Compound	Symmetry	System	Theory	VBM depth below vacuum [eV]	expt.
Ca2SiO4 (dicalcium silicate)	P2_1/c	(001)-oriented surface, O termination above 2 Ca, from the bulk band edges	hybrid DFT (HSE06)	6.93	-
Ag2InGaTe4	I-42m	(102)-oriented surface, Ag2InGaTe4 termination above Ag2InGaTe4, from the bulk band edges	r²SCAN+rVV10	5.03	-
Ge2SeS	Pmc21	(110) surface, ending in SeS over Ge, from the bulk band edges	hybrid DFT (HSE06)	5.57	Ge2SeS (alloy, Pnma): ionisation energy = 5.6 eV (XPS)
Ca5TeSe4	I4/m	(110)-oriented surface, a half layer of CaTe termination above CaSe, from the bulk band edges	hybrid DFT (HSE06)	5.42	-
ZnV3O8	Iba2	(010) surface, ending in half a plane of O over half a plane of O and O, from the bulk band edges	r²SCAN+U	7.50	-
Ag2MgGeS4	I-4	(112)-oriented surface, S termination above 2 S, from the bulk band edges	DFT (r2SCAN)	6.54	-
LaSc(PO4)2	P-3m1	(10-12)-oriented surface, O termination above PO3, from the bulk band edges	DFT (r2SCAN)	7.55	-
As2SeS2	P2_1/c	(101)-oriented surface, AsSeS termination above As2S2, from the bulk band edges	r²SCAN+rVV10	5.87	-